When trigonal Hf1 S4 Se2 V2 (P-3m1) is calculated with DFT-r2SCAN, the net spin moment is 0.23 Bohr magnetons per atom.

We ran M06-SX on cubic Co3 In1 N1 (Pm-3m) (using the Co3PdN cell parameters) and found that its net spin moment is 0.60 Bohr magnetons per atom.

When hexagonal MnCoGe (P63/mmc) (+1.6% biaxial strain in the (10-10) plane) is calculated with DFT-PBEsol, the net spin moment is 0.95 Bohr magnetons per atom. As measured, unstrained MnCoGe (Ni2In type, P63/mmc) has a saturation moment per atom of 0.92 μB (approximate).

When isoferroplatinum (FePt3) ([110] axis strained uniaxially by -1.5%) is calculated with DFT-PBEsol (remark: not the ground state), the net spin moment is 1.07 Bohr magnetons per atom. When unstrained Fe0.25Pt0.75 (alloy, Fm-3m) is measured, the saturation moment per atom is 0.94 μB (4.2 K, magnetization).

When tetragonal Fe1 Ge2 La1 Mn1 (I-4m2) is calculated with MS1, the net spin moment is 1.19 Bohr magnetons per atom.

We ran DFT-HSE06 on trigonal Fe2 Ga3 (P-3m1) and found that its net spin moment is 0.99 Bohr magnetons per atom.

When trigonal Cd1 Hg1 Mn2 Te4 (P3m1) (using the CdHgZn2Te4 cell parameters) is calculated with DFT-r2SCAN, the net spin moment is 1.25 Bohr magnetons per atom.

We ran PBEsol+SOC on tetragonal Al3 Gd1 Sn1 (I4mm) (using the GdGaAl3 cell parameters) and found that its net spin moment is 1.37 Bohr magnetons per atom.